Al2ScIn2N5 [#160] / DFT (PBEsol) / density: 5.021 g/cm³ / mean distance to the nearest neighbour: 1.983 Å / lattice constant a: 3.325 Å / lattice constant c: 41.29 Å / mean distance from the Sc site to its 4 nearest neighbours: 2.064 Å
AlCuNb2 [#47], under biaxial strain of -0.5% in the (001) plane / DFT (PBEsol) / volume: 15.4 Å³/atom
ReW [#221], P = 16 GPa / DFT (PBE) / volume: 14.9 Å³/atom
CoW [Pmma] / DFT (PBE) / density of states within about 0.2 eV of the Fermi level: 0.843 states/eV per atom / mean Fermi velocity: 3.782 10⁵ m/s
ZnBe3O4 [#38], +3.6% shear, axes [001] and [010] / RPBE / hole mass (harmonic mean over directions): 1.353 m_e
PdRuHfSi2 [#119] / DFT (PBEsol) / resistivity times mean free path, ρλ (along c): 8.832 10⁻¹⁶ Ω m²
VOCl, sheet, -2% in-plane biaxial strain / r2SCAN+rVV10 / electron affinity: 5.56 eV
gray selenium (Se) / PBE+D3(BJ) / shear modulus (Hill average): 18.96 GPa / Young's modulus (Hill average): 46.26 GPa / energy relative to the P3121 structure: 0.00 meV/atom; vs experimental value: shear modulus = 9 GPa, Young's modulus = 24 GPa
Bi2S3 [R-3m], on the lattice of Bi2Se3 / PET-OMat-S+D3(BJ) (machine-learned potential) / shear modulus (Hill average): 9.75 GPa / Young's modulus (Hill average): 22.70 GPa / elastic constant C11: 61.67 GPa / elastic constant C12: 13.47 GPa / elastic constant C13: 3.93 GPa / elastic constant C33: 3.63 GPa; vs experimental value: unstrained Bi2S3 (Pnma): Young's modulus = 41.5 GPa
NbSiCSn [#25] / rev-vdW-DF2 / density of states within about 0.2 eV of the Fermi level: 0.627 states/eV per atom / mean Fermi velocity: 3.254 10⁵ m/s
CdSnS2 [#123] / WC / calculated band gap: 0.00 eV
tetragonal SiS2, uniaxial strain ∥ [100]: -1.5% / r2SCAN meta-GGA / energy relative to the unstrained cell: 0.567 meV/atom / uniaxial stress, positive in tension: -0.552 GPa